Calculated properties

| formula | symmetry | system | functional | remark | result | expt. |
|---|---|---|---|---|---|---|
| Hf2Fe3Ge | P63/mmc | - | DFT-PBE | - | volume 15 Å³/atom | - |
| Co2IrRh | Cm, monoclinic | under uniaxial strain of -2% in the [010] direction | optB88-vdW | - | density of states within about 0.2 eV of the Fermi level 1.464 states/eV per atom; mean Fermi velocity 3.127 10⁵ m/s; spin polarisation near the Fermi level -0.28 %; largest spin moment on one atom 0.977 μB | - |
| Pt2Se4Te2V | P-3m1, trigonal | - | vdW-DF-cx | - | net magnetic moment 0.2 μB/atom | - |
| AgCuS | Pnma | +1.5% uniaxial strain along [010] | DFT-PBE | - | lattice constant a 8.316 Å; lattice constant b 4.085 Å; lattice constant c 6.591 Å; density 6.036 g/cm³; mean distance to the nearest neighbour 2.337 Å; shortest distance from Cu to its first shell of neighbours 2.267 Å | unstrained AgCuS (stromeyerite, Cmcm): density = 6.33 g/cm³ (calculated from X-ray cell) |
| CNNbTa | Pm, monoclinic | - | DFT-r2SCAN | - | lattice constant a 5.705 Å; lattice constant b 3.261 Å; lattice constant c 5.853 Å; density 9.147 g/cm³; mean distance to the nearest neighbour 2.034 Å; β of the conventional cell 90.74 ° | - |
| O2Zr | Pca2_1, orthorhombic | - | optB86b-vdW | doubtful: it includes the strain energy of another functional's geometry | energy relative to the P21/c structure 12.17 meV/atom | - |
| Ge2Si4W3 | Fmm2, orthorhombic | +1.6% biaxial strain parallel to (010), zero out-of-plane strain | DFT-r2SCAN | - | energy relative to the unstrained cell 12.22 meV/atom; mean in-plane stress, positive in tension 8.504 GPa | - |
| Mn7Si6Tb4 | Im-3m, cubic | - | DFT-PBE | - | formation energy -0.4 eV/atom | - |
| KNaGeAs2 | Ima2 | - | r2SCAN+D3(BJ) | doubtful: it includes the strain energy of another functional's geometry | formation energy -0.4 eV/atom | - |
| Al2AsCaGa | P3m1, trigonal | - | PET-OMAD-S (machine-learned potential) | - | elastic constant C44 24.14 GPa; Poisson's ratio (Hill average) 0.306; longitudinal speed of sound in a polycrystal 4.808 km/s; transverse speed of sound in a polycrystal 2.544 km/s; elastic Debye temperature 305.4 K | - |
| Y4AsO4Cl | P2/m | +0.5% uniaxial strain along [010] | PBE0@PBE | - | calculated band gap 2.6 eV | - |
| K3O9Sb2Ta | P-3m1, trigonal | - | DFT (LDA) | - | calculated band gap 1.5 eV | - |
| AlO4Ta | P2/c, monoclinic | - | HSEsol | - | calculated band gap 5.2 eV | - |
| AsLaTe | Pnma, orthorhombic | +2.4% biaxial strain parallel to (001) | DFT-r2SCAN | - | volume 30 Å³/atom | unstrained AsLaTe (Pnma): volume = 28.05 Å³/atom (153 K, diffraction) |
| C7Sn | P-43m, cubic | - | DFT-r2SCAN | - | bulk modulus 279 GPa | - |
| Mn2OSe | R-3m, rhombohedral | - | DFT-r2SCAN | - | density of states within about 0.2 eV of the Fermi level 0.457 states/eV per atom; mean Fermi velocity 3.780 10⁵ m/s; spin polarisation near the Fermi level 0.91 %; largest spin moment on one atom 4.281 μB | - |
| AgCl2Li | R-3m, rhombohedral | under uniaxial strain of -2% in the [0001] direction | DFT-PBE | - | volume 20 Å³/atom | - |
| Mo4SSe7 | Pm, monoclinic | - | rVV10 | - | hole mass (harmonic mean over directions) 0.965 m_e | - |
| SSeZn2 | P3m1, trigonal | +2% biaxial strain parallel to (0001) | DFT-HSE06 | - | calculated band gap 2.5 eV | - |
| AgCoCu2 | P2, monoclinic | - | EAM (force field) | - | shear modulus (Hill average) 30.73 GPa; Young's modulus (Hill average) 85.24 GPa; Poisson's ratio (Hill average) 0.387; longitudinal speed of sound in a polycrystal 4.265 km/s; transverse speed of sound in a polycrystal 1.831 km/s; elastic Debye temperature 259.9 K | - |
| CoF6InRb | Imma, orthorhombic | - | PBE+U | - | calculated gap between filled and empty bands at the mesh's k-points, which can be wider than the band gap (0 if under 0.1 eV) 2.35 eV | - |
| Ba2S6TiV | P-3m1, trigonal | -1% biaxial strain parallel to (0001) | SevenNet-0 (machine-learned potential) | - | energy relative to the unstrained cell 1.227 meV/atom; mean in-plane stress, positive in tension -0.869 GPa | - |
| ZrCo2H4 | I41/a | - | DFT-PBE | - | calculated band gap 0.0 eV | - |
| B1 ClRb | - | under an applied pressure of 0.5 GPa | PBE0 | - | calculated band gap 7.1 eV | ClRb (rocksalt, Fm-3m) at ambient pressure: band gap = 8.2 eV (80 K, direct, Γ15(3/2)-Γ1 interband threshold, optical absorption) |
| GdOs2Si2 | I4/mmm, tetragonal | - | DFT-PBEsol | - | volume 17 Å³/atom | - |
| SSe2V2 | P-3m1, trigonal | - | DFT (LDA) | - | density of states within about 0.2 eV of the Fermi level 0.842 states/eV per atom; spin polarisation near the Fermi level 54.39 %; largest spin moment on one atom 1.705 μB | - |
| GeMnPtSi | P2_1, monoclinic | - | PET-OMat-S (machine-learned potential) | without LO-TO splitting | highest zone-center phonon frequency 395 cm-1 | - |
| B1 AsGa | - | - | GFN1-xTB (tight binding) | - | bulk modulus 68 GPa | AsGa (cubic, F-43m): bulk modulus = 75 GPa |
| Ge3S4Sn | Cmmm, orthorhombic | - | DFT-PBEsol | - | formation energy -0.4 eV/atom | - |
| Hg8S3Se2Te3 | P4mm, tetragonal | - | SevenNet-0 (machine-learned potential) | - | volume 35 Å³/atom | - |
| O8Si3Sn | C2, monoclinic | - | DFT-PBEsol | - | volume 16 Å³/atom | - |
| MgO2Zn | P3m1, trigonal | - | DFT-PBEsol | - | hole mass (harmonic mean over directions) 0.937 m_e | - |